First-principles data

Within DFT-r2SCAN, ordered Zr$_{0.25}$Ti$_{0.75}$O$_2$ (No. 29) is found to have a shear modulus of 84 GPa and a Young's modulus of 223 GPa.
Ac$_2$BaO$_4$ (No. 166) was studied in r²SCAN+rVV10, where its shear modulus equals 36 GPa and its Young's modulus equals 97 GPa.
Li$_{15}$MnO$_7$P (No. 1) was studied in DFT-r2SCAN, where its shear modulus equals 24 GPa and its Young's modulus equals 63 GPa.
Within r²SCAN+rVV10, Pb$_7$Te$_8$Tl (No. 225) is found to have a shear modulus of 20 GPa and a Young's modulus of 52 GPa.
LaAcB4C2 (R-3m) was studied in DFT-r2SCAN, where its shear modulus equals 99 GPa and its Young's modulus equals 238 GPa.
Within DFT-r2SCAN, LiNb$_2$Ta (No. 67) is found to have a shear modulus of 21 GPa and a Young's modulus of 58 GPa.
antimony(III) telluride (Sb$_2$Te$_3$) (No. 165) was studied in r²SCAN+rVV10, where its shear modulus equals 7 GPa and its Young's modulus equals 19 GPa. In the lab, Sb2Te3 (R-3m) shows a shear modulus of 18 GPa (polycrystal, 300 K, resonant ultrasound) and a Young's modulus of 45 GPa (polycrystal, 300 K, resonant ultrasound).
Within r²SCAN+rVV10, AlRh$_2$S$_4$ (No. 12) is found to have a shear modulus of 66 GPa and a Young's modulus of 170 GPa.
Within r²SCAN+rVV10, CsCaYTe3 (P21/m) is found to have a shear modulus of 19 GPa and a Young's modulus of 48 GPa.
Within r²SCAN+rVV10, K$_2$Sc$_6$Te$_9$ (No. 193) is found to have a shear modulus of 20 GPa and a Young's modulus of 49 GPa.
Hf3Si21N32 (P-6) was studied in DFT-r2SCAN, where its shear modulus equals 123 GPa and its Young's modulus equals 311 GPa.
KZr2O2N (R-3m) was studied in DFT-r2SCAN, where its shear modulus equals 90 GPa and its Young's modulus equals 223 GPa.
Within r²SCAN+rVV10, InBi (P4/nmm) is found to have a shear modulus of 17 GPa and a Young's modulus of 44 GPa.
Within DFT-r2SCAN, Hf5In3N3 (R3m) is found to have a shear modulus of 85 GPa and a Young's modulus of 214 GPa.
CaNiSi (No. 62) was studied in DFT-PBEsol, where its shear modulus equals 43 GPa and its Young's modulus equals 111 GPa.
Within DFT-r2SCAN, wulfenite (lead molybdate) is found to have a shear modulus of 26 GPa and a Young's modulus of 70 GPa. Measurements on PbMoO4 (I41/a) find a shear modulus of 24.5 GPa (wulfenite, single crystal, 298 K, isotropic average) and a Young's modulus of 66 GPa.
Within DFT-r2SCAN, Cs3KNa8(BO3)4 (Pmm2) is found to have a shear modulus of 24 GPa and a Young's modulus of 63 GPa.
Co$_{16}$Fe$_7$NaPSn$_7$ (No. 216) was studied in DFT-r2SCAN, where its shear modulus equals 85 GPa and its Young's modulus equals 219 GPa.
CsS$_6$Se$_{12}$Sn$_9$ (No. 164) was studied in r²SCAN+rVV10, where its shear modulus equals 8 GPa and its Young's modulus equals 21 GPa.
Within DFT-r2SCAN, Ga$_3$Sc (No. 194) is found to have a shear modulus of 37 GPa and a Young's modulus of 97 GPa.
Au$_4$C$_3$Ta$_5$ (No. 164) was studied in DFT-r2SCAN, where its shear modulus equals 95 GPa and its Young's modulus equals 247 GPa.
K3Sr2Ca2Bi3F20 (Cmmm) was studied in DFT-r2SCAN, where its shear modulus equals 31 GPa and its Young's modulus equals 81 GPa.
MoB2O6 (P2/c) was studied in r²SCAN+U+rVV10, where its shear modulus equals 35 GPa and its Young's modulus equals 83 GPa.
Within DFT-r2SCAN, AgBaLuSe$_3$ (No. 63) is found to have a shear modulus of 26 GPa and a Young's modulus of 67 GPa.